Computed values

1. HfCoNiSi2 [I-4m2], -0.75% biaxial strain in the (100) plane: DFT (PBEsol) lattice constant c 9.557 Å, density 9.002 g/cm³, mean distance to the nearest neighbour 2.348 Å, shortest distance from Co to its first shell of neighbours 2.223 Å, longest distance from Co to its first shell of neighbours 2.230 Å, strain normal to the (100) plane 0.755 %
2. MoFe2 [No. 194], +3% isotropic strain within the (10-10) plane: DFT (PBEsol) (remark: doubtful) lattice constant c 7.863 Å, density 9.431 g/cm³, mean distance to the nearest neighbour 2.406 Å, shortest distance from Fe to its first shell of neighbours 2.238 Å, longest distance from Fe to its first shell of neighbours 2.417 Å, strain normal to the (10-10) plane -1.981 % [expt.: unstrained MoFe2 (MgZn2 type, P63/mmc): a = 4.745, c = 7.734 Å (X-ray diffraction)]
3. SiO2 [No. 180], +1.5% isotropic strain within the (10-10) plane: DFT (PBE) lattice constant c 5.672 Å, density 2.337 g/cm³, mean distance to the nearest neighbour 1.628 Å, shortest distance from O to its first shell of neighbours 1.627 Å, longest distance from O to its first shell of neighbours 1.633 Å, strain normal to the (10-10) plane -1.528 % [expt.: unstrained SiO2 (β-quartz, P6222): a = 5.02, c = 5.48 Å, density 2.53 g/cm³]
4. NbTaCN [No. 160], -1% isotropic strain within the (10-10) plane: DFT (PBEsol) lattice constant c 15.22 Å, density 11.64 g/cm³, mean distance to the nearest neighbour 2.168 Å, shortest distance from Nb to its first shell of neighbours 2.157 Å, longest distance from Nb to its first shell of neighbours 2.285 Å, strain normal to the (10-10) plane 0.683 %
5. La2ScAlO6 [R-3], +1% uniaxial strain along [1-100]: DFT (PBEsol) lattice constant c 13.44 Å, density 6.191 g/cm³, mean distance to the nearest neighbour 2.023 Å, shortest distance from La to its first shell of neighbours 2.382 Å, longest distance from La to its first shell of neighbours 2.495 Å, mean transverse strain -0.280 %
6. CdSrSi3 [No. 107]: DFT (PBE) (remark: doubtful) lattice constant c 10.04 Å
7. TaAlBa2O6 [No. 123], -2% isotropic strain within the (100) plane: DFT (PBEsol) lattice constant c 7.837 Å, density 7.727 g/cm³, mean distance to the nearest neighbour 2.107 Å, shortest distance from Ta to its first shell of neighbours 1.954 Å, longest distance from Ta to its first shell of neighbours 2.025 Å, strain normal to the (100) plane 1.324 %
8. ZnBi2SnO6 [R3], +1.5% uniaxial strain along [11-20]: DFT (PBEsol) lattice constant c 14.19 Å, density 8.631 g/cm³, mean distance to the nearest neighbour 2.089 Å, shortest distance from O to its first shell of neighbours 2.026 Å, longest distance from O to its first shell of neighbours 2.531 Å, mean transverse strain -0.563 %
9. RbCs [No. 123], +2% isotropic strain within the (100) plane: DFT (PBE) lattice constant c 7.493 Å, density 1.701 g/cm³, mean distance to the nearest neighbour 5.259 Å, shortest distance from Rb to its first shell of neighbours 5.259 Å, longest distance from Rb to its first shell of neighbours 5.410 Å, strain normal to the (100) plane -0.855 %
10. LaKTe2 [No. 166], +3% uniaxial deformation along [1-100]: DFT (PBE) lattice constant c 24.42 Å, density 4.473 g/cm³, mean distance to the nearest neighbour 3.340 Å, shortest distance from K to its first shell of neighbours 3.598 Å, longest distance from K to its first shell of neighbours 3.627 Å, mean transverse strain -0.828 % [expt.: unstrained LaKTe2 (R-3m): a = 4.66, c = 24.41 Å]
11. MoCrN2 [No. 164], +1% isotropic strain within the (10-10) plane: DFT (PBE) (remark: doubtful) lattice constant c 5.452 Å, density 7.882 g/cm³, mean distance to the nearest neighbour 2.080 Å, shortest distance from N to its first shell of neighbours 2.048 Å, longest distance from N to its first shell of neighbours 2.181 Å, strain normal to the (10-10) plane -0.634 %
12. YbMg2SbBi [No. 156]: DFT (PBE) (remark: doubtful) lattice constant c 7.608 Å, longest distance from Mg to its first shell of neighbours 3.363 Å
13. ZrSnO4 [I-4m2]: DFT (PBEsol) (remark: doubtful) lattice constant c 10.79 Å, mean distance from the Sn site to its 6 nearest neighbours 2.072 Å
14. PtTe [No. 166], -3.6% isotropic strain within the (10-10) plane: r2SCAN+D3(BJ) lattice constant c 19.43 Å, density 12.22 g/cm³, mean distance to the nearest neighbour 2.589 Å, shortest distance from Pt to its first shell of neighbours 2.589 Å, longest distance from Pt to its first shell of neighbours 2.727 Å, strain normal to the (10-10) plane 3.518 % [expt.: unstrained PtTe (ZrCl type, R-3m): a = 3.963, c = 19.983 Å (monoclinic structure described in idealised rhombohedral symmetry, hexagonal axes)]
15. FePtCo [No. 107]: DFT (PBE) (remark: doubtful) lattice constant c 10.20 Å
16. TiHfPb2O6 [No. 107], +1% isotropic strain within the (100) plane: r2SCAN meta-GGA lattice constant c 8.316 Å, density 9.097 g/cm³, mean distance to the nearest neighbour 2.061 Å, shortest distance from Hf to its first shell of neighbours 1.943 Å, longest distance from Hf to its first shell of neighbours 2.332 Å, strain normal to the (100) plane -0.664 %
17. In2CdSe4 [No. 111], -3.6% uniaxial deformation along [100]: DFT (PBEsol) lattice constant c 5.987 Å, density 5.554 g/cm³, mean distance to the nearest neighbour 2.608 Å, shortest distance from Cd to its first shell of neighbours 2.639 Å, longest distance from Cd to its first shell of neighbours 2.639 Å, mean transverse strain 1.529 % [expt.: unstrained In2CdSe4 (P-42m): a = 5.814, c = 5.815 Å (300 K, powder X-ray diffraction), density 5.54 g/cm³ (direct experimental density, not x-ray)]
18. In9NiCoK [No. 187], -2.4% isotropic strain within the (10-10) plane: DFT (PBEsol) lattice constant c 4.165 Å, density 7.349 g/cm³, mean distance to the nearest neighbour 2.747 Å, shortest distance from In to its first shell of neighbours 2.487 Å, longest distance from In to its first shell of neighbours 3.314 Å, strain normal to the (10-10) plane 2.058 %
19. KTiS2 [R-3m], -3% biaxial strain in the (11-20) plane: DFT (PBE) lattice constant c 21.23 Å, density 3.098 g/cm³, mean distance to the nearest neighbour 2.594 Å, shortest distance from S to its first shell of neighbours 2.463 Å, longest distance from S to its first shell of neighbours 2.518 Å, strain normal to the (11-20) plane 1.767 %
20. TaBiBa2O6 [No. 148], +2.4% isotropic strain within the (10-10) plane: DFT (PBEsol) lattice constant c 15.00 Å, shortest distance from O to its first shell of neighbours 1.995 Å, longest distance from O to its first shell of neighbours 2.011 Å
21. Ti3WC4 [No. 166], +0.8% isotropic strain within the (10-10) plane: DFT (PBEsol) lattice constant c 30.16 Å, density 7.723 g/cm³, mean distance to the nearest neighbour 2.148 Å, shortest distance from W to its first shell of neighbours 2.157 Å, longest distance from W to its first shell of neighbours 2.166 Å, strain normal to the (10-10) plane -0.443 %
22. Sn3NbSe8 [No. 187], +2.4% uniaxial deformation along [11-20]: PBE+D3(BJ) lattice constant c 23.37 Å, density 6.307 g/cm³, mean distance to the nearest neighbour 2.675 Å, shortest distance from Se to its first shell of neighbours 2.614 Å, longest distance from Se to its first shell of neighbours 2.884 Å, mean transverse strain -0.461 %
23. Zn2HgCdS4 [No. 156], +2% isotropic strain within the (10-10) plane: DFT (PBEsol) lattice constant c 13.35 Å, density 5.298 g/cm³, mean distance to the nearest neighbour 2.389 Å, shortest distance from Cd to its first shell of neighbours 2.501 Å, longest distance from Cd to its first shell of neighbours 2.534 Å, strain normal to the (10-10) plane -2.026 %
24. GeSi5N8 [No. 82], +2.25% isotropic strain within the (100) plane: DFT (PBE) lattice constant c 6.733 Å, density 3.756 g/cm³, mean distance to the nearest neighbour 1.768 Å, shortest distance from Si to its first shell of neighbours 1.749 Å, longest distance from Si to its first shell of neighbours 1.792 Å, strain normal to the (100) plane -2.244 %
25. WSnYbO6 [No. 99]: DFT (PBEsol) (remark: doubtful) lattice constant c 8.012 Å
26. Ga8N5P3 [No. 156]: rev-vdW-DF2 (remark: doubtful) lattice constant c 29.85 Å
27. SnZnMn6C2 [No. 123], +2.4% uniaxial deformation along [100]: DFT (PBEsol) lattice constant c 7.603 Å, density 7.913 g/cm³, mean distance to the nearest neighbour 2.066 Å, shortest distance from C to its first shell of neighbours 1.888 Å, longest distance from C to its first shell of neighbours 1.954 Å, mean transverse strain -0.482 %
28. GeSc2SeTe3 [No. 44], -0.8% uniaxial deformation along [010]: r2SCAN meta-GGA (remark: doubtful) lattice constant c 11.65 Å, mean distance to the nearest neighbour 2.822 Å, shortest distance from Ge to its first shell of neighbours 2.887 Å, longest distance from Ge to its first shell of neighbours 2.981 Å
29. Zn5Mg2O7 [No. 160], +0.5% isotropic strain within the (10-10) plane: r2SCAN meta-GGA lattice constant c 55.51 Å, density 4.856 g/cm³, mean distance to the nearest neighbour 1.975 Å, shortest distance from Mg to its first shell of neighbours 1.964 Å, longest distance from Mg to its first shell of neighbours 1.979 Å, strain normal to the (10-10) plane -0.540 %
30. Zr2PtNiSn2 [R3m], -1.5% uniaxial strain along [1-100]: DFT (PBE) lattice constant c 21.87 Å, density 9.054 g/cm³, mean distance to the nearest neighbour 2.669 Å, shortest distance from Ni to its first shell of neighbours 2.649 Å, longest distance from Ni to its first shell of neighbours 2.711 Å, mean transverse strain 0.432 %
31. Al5V2 [No. 127], -0.5% uniaxial deformation along [100]: DFT (PBEsol) lattice constant c 2.698 Å, density 3.646 g/cm³, mean distance to the nearest neighbour 2.661 Å, shortest distance from Al to its first shell of neighbours 2.640 Å, longest distance from Al to its first shell of neighbours 2.923 Å, mean transverse strain 0.090 %
32. Ga2Sc2Li [No. 127], -1.2% isotropic strain within the (100) plane: r2SCAN meta-GGA lattice constant c 4.061 Å, density 4.131 g/cm³, mean distance to the nearest neighbour 2.699 Å, shortest distance from Sc to its first shell of neighbours 2.797 Å, longest distance from Sc to its first shell of neighbours 3.634 Å, strain normal to the (100) plane 1.125 %